- Na2Li2CaP2 [R-3m], on the lattice of Na2Li2SrP2: PET-OMAD-S (machine-learned potential) (remark: without LO-TO splitting) highest zone-center phonon 383 cm-1
- tetragonal SiS₂, uniaxial strain ε = +1% along [100]: r²SCAN (remark: without LO-TO splitting) highest zone-center phonon 546 cm-1 [experimental value: unstrained SiS2 (bulk chain structure of edge-sharing tetrahedra, Ibam): highest zone-centre phonon 630 cm⁻¹ (Raman)]
- InB₂NSb₂ [No. 8]: GGA-PBEsol (remark: without LO-TO splitting) highest zone-center phonon 951 cm-1
- MgScPt [I4mm]: PET-OMat-S (machine-learned potential) (remark: without LO-TO splitting) highest zone-center phonon 321 cm-1
- Bi₃InS₆ [No. 160], under biaxial strain of +1.5% in the (0001) plane: PET-MAD-S 1.6+D3(BJ) (machine-learned potential) (remark: without LO-TO splitting) highest zone-center phonon 271 cm-1
- La3As2Bi [P-3m1], on the lattice of Y3As2Bi: r²SCAN (remark: without LO-TO splitting) highest zone-center phonon 212 cm-1
- NaFeO₃ [No. 167]: CHGNet 0.3.0 (machine-learned potential) (remark: not the ground state; without LO-TO splitting) highest zone-center phonon 547 cm-1
- RuPt₂ [No. 164]: HSE (remark: without LO-TO splitting) highest zone-center phonon 211 cm-1
- In₅AlP₄Sb₂ [No. 156], +1.5% strain along the [11̄00] axis, no transverse cell relaxation: GGA-PBEsol (remark: without LO-TO splitting) highest zone-center phonon 402 cm-1
- ordered W₀.₅Mo₀.₅S₀.₅Se₁.₅ [No. 31]: rVV10 (remark: without LO-TO splitting) highest zone-center phonon 378 cm-1
- ordered ReSTe₀.₇₅Se₀.₂₅ [No. 160], under biaxial strain of +1% in the (0001) plane: GGA-PBEsol (remark: without LO-TO splitting) highest zone-center phonon 452 cm-1
- Hg₃S₂Se [No. 44], at the lattice parameters of Cd₃S₂Se: Stillinger-Weber (force field) (remark: without LO-TO splitting) highest zone-center phonon 349 cm-1
- LaPd2Al [R-3m]: HSE (remark: without LO-TO splitting) highest zone-center phonon 278 cm-1
- Pb₆Se₃TeS₂ [No. 12]: GGA-PBEsol (remark: without LO-TO splitting) highest zone-center phonon 190 cm-1
- TiAg3Te4 [P-43m]: GGA-PBEsol (remark: without LO-TO splitting) highest zone-center phonon 252 cm-1
- ZrTiZn [No. 107]: PET-MAD-S 1.6 (machine-learned potential) (remark: without LO-TO splitting) highest zone-center phonon 240 cm-1